ZnSiPSb (Cc) by LDA => calculated direct gap E$_{g}$,dir 0.823 eV
orthorhombic S (sulfur) (#58) by r2SCAN+D3(BJ) (remark: doubtful) => lattice constant a 4.628 Å; vs experimental value: a = 4.725, b = 9.104, c = 14.532 Å (diffraction, on the paper's own axes)
BaMg2Si2O7 (C2/c), +4.5% biaxial strain in the (001) plane, other dimensions held by PBEsol => E$_{strain}$ 14.20 meV/atom, average of the two in-plane principal stresses (tension taken as positive) 2.251 GPa
hexagonal Cs$_{4}$RbKP$_{2}$ (#189) by PET-OMat-S (machine-learned potential) => average volume per atom 44.8 Å3/atom
tetragonal AuGaF$_{5}$ (#85) by r2SCAN-L (remark: doubtful: a missing or small moment may come from starting with too little spin, or none) => calculated band gap 0.00 eV
rock-salt SnSe (Fm-3m) by r2SCAN => E$_{f}$ -0.41 eV atom⁻¹; vs experimental value: SnSe (Pnma): formation enthalpy -88.6 kJ/mol
triclinic C$_{10}$H$_{12}$O$_{8}$ (#2), P = 4 GPa by LDA => directionally averaged hole effective mass (harmonic mean) 3.504 m₀
BaCaTi2O6 (Pmm2), +1.2% biaxial strain in the (100) plane by HSE06 => calculated direct gap E$_{g}$,dir 4.179 eV
AlB4N5 (I-4) by HSE06 => electron effective mass 0.39 m₀
orthorhombic Nb$_{6}$Cr$_{5}$Ni (#71), uniaxially strained by -3.6% along [001] by r2SCAN => lattice constant a 4.470 Å, length of lattice vector b 6.205 Å, unit-cell edge length c 12.57 Å, crystal density 8.346 g cm⁻³, mean NN distance 2.594 Å, shortest bond length from Ni to its first coordination sphere 2.640 Å
monoclinic C$_{12}$H$_{24}$MnN$_{6}$O$_{2}$S$_{4}$ (#14), P = 4 GPa by MVS => magnetization M 0.10 μB/atom
triclinic Hf$_{2}$ZrSnS$_{8}$ (#2), ordered C2/m structure by r2SCAN+D3(BJ) => average volume per atom 22.6 Å3/atom
CoTeCl (P21/m) by r2SCAN+rVV10 => average volume per atom 21.5 Å3/atom
orthorhombic Mo$_{2}$C (dimolybdenum carbide) (#62) by GAM => E$_{f}$ 0.16 eV atom⁻¹; vs experimental value: Mo2C (hexagonal, P63/mmc): formation enthalpy -11 kcal/mol
hexagonal Sc$_{3}$CoGa$_{3}$Ge$_{2}$ (#189) by WC => calculated band gap 0.00 eV
Fe2CoMn3 (P2/m) by PBEsol+DMFT => maximum PM-phase persistent d-shell moment 0.873 μ_B, max. d-shell μ$_{inst}$ 2.212 μ_B, quasiparticle mass enhancement 1.871